Computed values

When HfTi$_{2}$TaSi$_{8}$ [Pm] (at 4 GPa) is calculated with DFT-r2SCAN, the lattice constant a is 7.087 Å, the lattice constant b is 3.573 Å, the lattice constant c is 7.078 Å, the density is 6.505 g/cm³, the mean distance to the nearest neighbour is 2.493 Å and the shortest distance from Ta to its first shell of neighbours is 2.604 Å.
When Ti$_{2}$W$_{5}$ [Fmmm] (uniaxially strained by +0.75% along [001]) is calculated with DFT-PBEsol, the lattice constant a is 3.138 Å, the lattice constant b is 4.475 Å, the lattice constant c is 31.36 Å, the density is 15.31 g/cm³, the mean distance to the nearest neighbour is 2.726 Å and the shortest distance from W to its first shell of neighbours is 2.725 Å.
We ran DFT-PBE on NiCu [C2/m] and found that its lattice constant a is 8.345 Å, its lattice constant b is 2.520 Å, its lattice constant c is 4.388 Å, its density is 8.932 g/cm³, its mean distance to the nearest neighbour is 2.480 Å and its β of the conventional cell is 99.96 °.
When unstrained BeO (wurtzite, P63mc) is measured, the band gap is 10.6 eV. We ran DFT-HSE06 on wurtzite BeO [P63mc] (+1.6% biaxial strain in the (10-10) plane) and found that its calculated band gap is 9.17 eV.
When SrSc$_{2}$NbO$_{6}$ [R32] (at 3 GPa) is calculated with BLYP, the volume is 13.2 Å³ per atom.
We ran DFT-PBE on V$_{3}$PbC [Pm-3m] and found that its volume is 13.8 Å³ per atom.
We ran DFT (LDA) on GeSiCSn [P3m1] (uniaxially strained by -2.4% along [11-20]) and found that its density of states within about 0.2 eV of the Fermi level is 0.092 states/eV per atom, its energy relative to the unstrained cell is 6.437 meV/atom and its uniaxial stress, positive in tension is -4.763 GPa.
We ran revPBE on AuScZn$_{2}$ [Fm-3m] (using the AuAgZn$_{2}$ cell parameters) and found that its density of states within about 0.2 eV of the Fermi level is 0.324 states/eV per atom and its mean Fermi velocity is 6.391 10⁵ m/s.
When Cu$_{2}$NiPbS$_{4}$ [I-4] is calculated with SevenNet-0 (machine-learned potential) (remark: without LO-TO splitting), the highest zone-center phonon frequency is 288 cm⁻¹.
When Mg2CdZn2O5 [R3m] (R3m order with 20% unlike pairs) is calculated with PBEsol+D3 (remark: doubtful: it includes the strain energy of another functional's geometry), the energy relative to the R3m order with 40% unlike pairs is -3.220 meV/atom.
When ordered Hg$_{0.2}$Cd$_{0.8}$Te [I-4] is calculated with DFT-r2SCAN, the mean electron effective mass is 0.07 electron masses.
We ran DFT (LDA) on VMo$_{2}$CrN$_{4}$ [P-6m2] and found that its volume is 8.8 Å³ per atom.
We ran DFT-PBE on a 2D sheet of VSSe and found that its density of states within about 0.2 eV of the Fermi level is 0.387 states/eV per atom, its spin polarisation near the Fermi level is -11.24 % and its largest spin moment on one atom is 0.726 μB.
When Sn$_{5}$Ge$_{3}$Si$_{4}$ [P3m1] (uniaxially strained by -1.5% along [1-100]) is calculated with DFT-PBEsol, the mean transverse strain is 0.417 %.
When GaAl$_{2}$As$_{3}$ [P3m1] ((11-20) plane strained biaxially by -2%) is calculated with HSE06@PBE, the calculated smallest direct gap is 1.822 eV.
We ran DFT-PBEsol on BiSb [P2/c] ((001) plane strained biaxially by +0.5%) and found that its volume is 32.7 Å³ per atom.